DFT results

| Compound | Space group | System | Theory | Remark | Computed VBM–CBM gap [eV] | measured |
|---|---|---|---|---|---|---|
| sodium indium sulfide (NaInS2) | I-42d | - | hybrid DFT (HSE06) | - | 3.02 | NaInS2 (R-3m): band gap = 2.3 eV |
| NaCl-type BaO | - | start: r²SCAN | GW (G0W0@r2SCAN) | - | 3.85 | band gap = 3.8 eV (cubic, 300 K) |
| SrGeSe2 | Pmc2_1 | - | hybrid DFT (HSE06) | - | 1.18 | - |
| CsAsTeO6 | P312 | - | hybrid DFT (HSE06) | - | 4.89 | - |
| sodium zinc indium telluride (NaZn2InTe4) | I-42m | - | HSE06+D3 | - | 2.07 | - |
| InSiS3 | P1 | - | hybrid DFT (HSE06) | - | 3.53 | - |
| AlGeAs | R3m | - | hybrid DFT (HSE06) | - | 1.18 | - |
| Ca(BrO3)2·H2O | P2_1/c | - | r2SCAN0 | - | 7.30 | - |
| magnesium phosphide (MgP4) | P2_1/c | - | HSEsol | - | 1.05 | - |
| barium nickel tantalum oxide (Ba3NiTa2O9) | P-3m1 | - | hybrid DFT (HSE06) | - | 4.93 | - |
| Ge3TeSe2 | P3m1 | - | hybrid DFT (HSE06) | - | 0.69 | - |
| KCaSiO4H | P2_1 | - | r2SCANh | - | 5.92 | - |
| chalcopyrite CdSiP2 | - | - | HSE06+D3 | - | 1.92 | band gap = 2.34 eV (chalcopyrite, single crystal, 300 K, optical absorption edge) |
| MgSO3 | Pnma | - | hybrid DFT (HSE06) | - | 6.26 | - |
| holmium tin iodide (Ho2SnI2) | R-3m | - | r2SCAN+rVV10 | 4f levels left out | 0.12 | - |
| calcium cadmium oxide (CaCd3O4) | Cmmm | - | hybrid DFT (HSE06) | - | 1.59 | - |
| lanthanum bismuth oxide (La3BiO6) | P2_1/c | - | hybrid DFT (HSE06) | - | 3.53 | - |
| Ca3Ga2P4 | C2/c | - | hybrid DFT (HSE06) | - | 1.71 | - |
| barium cadmium fluoride (BaCdF4) | Cmc2_1 | - | hybrid DFT (HSE06) | - | 5.97 | - |
| intermetallic Sr3MgZn3 | Imm2 | - | DFT (r2SCAN) | - | 0.00 | - |
| ZnSnSbP | Cc | - | hybrid DFT (HSE06) | - | 0.86 | - |
| manganese iridium oxide (MnIrO4) | I4_1md | - | hybrid DFT (HSE06) | - | 1.25 | - |
| Ti2ON2 | P1 | - | DD-r2SCANH | - | 1.98 | - |
| lithium tungsten sulfide (Li2WS4) | I-42m | - | TASK | - | 2.39 | - |